DFT results

## Rb4PbO3 (Pbca)
r²SCAN+rVV10 results
total magnetic moment per atom: 0.00 Bohr magnetons per atom

## spinel Fe₂ZnO₄
PBEsol+DMFT at 600 K results
share of the density of states projected onto magnetic ions at the poorer edge of that gap: 43 %

## cubic SrYPd₆ intermetallic (Fm3̄m, cubic)
r²SCAN results
theoretical bandgap energy: 0.00 eV

## cubic thallium manganese chromium chloride TlMnCrCl₆ (F4̄3m, cubic)
r²SCAN results
calculated density: 3.79 g/cc
cohesion energy: 3.24 eV atom⁻¹

## rhombohedral manganese chromium chloride Mn₂CrCl₇ (R3̄m, rhombohedral)
r²SCAN+rVV10 results
formation enthalpy: -1.50 eV atom⁻¹

## cubic NpRh₂Sn intermetallic (Fm3̄m, cubic), nonmagnetic calculation
r²SCAN results
formation enthalpy: -0.24 eV atom⁻¹

## rhombohedral AlO₃H₃ (R3c, rhombohedral)
r²SCAN+D4, harmonic results
r2SCAN frequency of the lowest optical mode at Γ (negative values denote imaginary frequencies): 114 cm-1
highest Γ-point phonon frequency without LO-TO splitting (r2SCAN): 3613 cm-1
softest cell-doubling zone-boundary phonon in r2SCAN (imaginary frequencies given as negative): 139 cm-1
wavenumber of the largest imaginary mode at the r²SCAN level (written as negative, 0 if absent): 0 cm-1
highest frequency in the r²SCAN phonon dispersion: 3630 cm-1
phonon DOS centroid (r2SCAN): 1002 cm-1
experiment: AlO3H3 (gibbsite, P21/c): highest zone-centre phonon = 3620 cm⁻¹ (powder, infrared spectroscopy)

## Ta2NbO6 (Immm)
r²SCAN results
cell volume per atom: 13.2 Å³/atom

## orthorhombic zinc beryllium oxide ZnBe₃O₄ (Pmn2₁, orthorhombic)
HSE06 results
formation enthalpy: -2.48 eV atom⁻¹

## triclinic NaLi₅C₃O₉ (P1, triclinic)
HSE06 results
theoretical bandgap energy: 6.90 eV

## hexagonal cerium cobalt boride Ce₃Co₁₁B₄ (P6/mmm, hexagonal)
GGA-PBE results
formation enthalpy: -0.38 eV atom⁻¹

## VCo2Zn (Fm-3m)
r²SCAN results
calculated density: 8.34 g/cc
cohesion energy: 4.05 eV atom⁻¹
DOS at EF: 0.351 per eV per atom

## SrZn2OS2 (Pmn21)
GGA-PBE results
theoretical minimum direct band gap: 2.29 eV

## monoclinic Be₃BrF₅ (C2, monoclinic)
r²SCAN results
cell volume per atom: 15.3 Å³/atom

## monoclinic MnOF₂·2H₂O (C2/m, monoclinic)
r²SCAN+rVV10 results
theoretical bandgap energy: 1.66 eV

## monoclinic CoCs₃O₃F (P2₁/m, monoclinic)
r²SCAN+rVV10 results
total magnetic moment per atom: 0.00 Bohr magnetons per atom